Calculated properties

Within GGA-PBE, Rb (Im-3m) is found to have a V/N of 90.7 Å³/atom. Measurements on Rb (Im-3m) find a volume of 88.56 Å³/atom (90 K, diffraction).
Within HSEsol, HfSc2SiO7 (Cm) is found to have a calculated E_gap of 6.44 eV.
Pb5SSe4 (R3m) was studied in GGA-PBEsol, where its crystal density equals 6.439 g/cm3, its mean nearest-neighbour (NN) spacing equals 2.818 angstrom, its cell length a equals 4.154 angstrom, its lattice parameter c equals 71.64 angstrom and its mean distance d_avg of the 4 nearest atoms from the Pb site equals 2.938 angstrom.
Within GGA-PBEsol, NaLi4F5 (I4/mmm) is found to have a softest optical mode frequency at q = 0 (negative if unstable) of 106.4 cm⁻¹.
InBiSe2Te (R3m) was studied in GGA-PBEsol, where its electron effective mass m* equals 0.18 mₑ.
A 2D slab of BiSbTe3 (in-plane ε_xx = ε_yy = -0.5%) was studied in GGA-PBEsol, where its IP equals 5.06 eV.
NbGaPb2O6 (P4/mmm) (biaxially strained by -0.5% in the (100) plane) was studied in GGA-PBEsol, where its hole eff. mass (directional harmonic avg.) equals 0.443 mₑ, its E(ε) − E(0) equals 0.783 meV atom⁻¹ and its average of the two in-plane principal stresses (tension taken as positive) equals -1.702 GPa.
Ti2HfCN2 (P-3m1) was studied in GGA-PBE (remark: without LO-TO splitting), where its maximum zone-center phonon frequency (no LO-TO splitting) equals 605 cm⁻¹.
Within GGA-PBEsol, AlB2-type TaB2 (P6/mmm) is found to have a cell length a of 3.088 angstrom, a lattice parameter c of 3.288 angstrom, a crystal density of 12.39 g/cm3 and a mean nearest-neighbour (NN) spacing of 1.997 angstrom. In experiments on it, a = 3.088, c = 3.226 Å (hexagonal) and the density is 12.54 g/cm³.
V2HgP4O14 (P-1) (biaxially strained by -3% in the (010) plane) was studied in AM05 (remark: doubtful), where its E(ε) − E(0) equals 8.265 meV atom⁻¹ and its average of the two in-plane principal stresses (tension taken as positive) equals -3.883 GPa.
Within GGA-PBEsol, VSi5C6 (P-4m2) (at 2.5 GPa) is found to have a relative volume change of -1.118 %.
Ge2SSeTe2 (C2/m) was studied in SevenNet-0 (machine-learned potential) (remark: doubtful: it relaxed to a cell whose proportions differ from the given one's by over 8%), where its V/N equals 26.8 Å³/atom.
Within GGA-PBEsol, high-temperature clinoenstatite (MgSiO3) (C2/c) (-2% uniaxial strain along [010]) is found to have a cell length a of 10.16 angstrom, a cell parameter along the b axis of 8.554 angstrom, a lattice parameter c of 5.348 angstrom, a crystal density of 3.108 g/cm3, a mean nearest-neighbour (NN) spacing of 1.701 angstrom and a minimum first-shell coordination distance d_min of Mg of 1.992 angstrom. In experiments on unstrained MgSiO3 (phase not stated), the density is 3.192 g/cm³ (298 K).
buetschliite (CaK2C2O6) (biaxially strained by -1% in the (10-10) plane) was studied in GGA-PBEsol, where its lattice strain Δd/d_0 of the (10-10) planes equals 0.617 %.
Within optB86b-vdW, CoCuSn2 (P-3m1) (-2.4% biaxial strain in the (11-20) plane) is found to have a V/N of 17.3 Å³/atom.
Within GGA-PBE, C14 Fe2Ti (remark: doubtful) is found to have a magnetic moment of 0.86 μ_B/atom.
wurtzite indium monoarsenide (P6_3mc) (biaxially strained by +2.4% in the (11-20) plane, cell otherwise fixed) was studied in SevenNet-l3i5 (machine-learned potential), where its E(ε) − E(0) equals 11.58 meV atom⁻¹ and its average of the two in-plane principal stresses (tension taken as positive) equals 2.483 GPa.
Within r2SCAN+rVV10, Nb2YLaO8 (C2) (under uniaxial strain of -1% in the [010] direction) is found to have a V/N of 12.9 Å³/atom.
nickel phosphorus triselenide (R3) (biaxially strained by +0.75% in the (0001) plane) was studied in rev-vdW-DF2, where its calculated E_gap equals 0.22 eV. In experiments on unstrained NiPSe3 (C2/m), the optical gap is 1.2 eV.
Within mBJ, GaAl2Sc3N6 (Pmm2) is found to have an electron effective mass m* of 0.50 mₑ.
Within GGA-PBEsol, B4P2AsSb (Pmm2) is found to have a calculated E_gap of 0.56 eV.
Within GGA-PBEsol, MgAs2TiS6 (R3) (remark: doubtful) is found to have a hole eff. mass (directional harmonic avg.) of 0.839 mₑ.
Within LDA (VWN), Al2CuPt (P4mm) is found to have a density of states N(E) averaged over approximately E_F ± 0.2 eV of 0.332 states/eV per atom and a mean Fermi velocity ⟨v_F⟩ of 8.024 10⁵ m/s.
Zn3Mg4O7 (R-3m) (R-3m ordering, 43% unlike pairs) was studied in rigid-ion Morse (force field), where its bulk modulus B equals 177 GPa.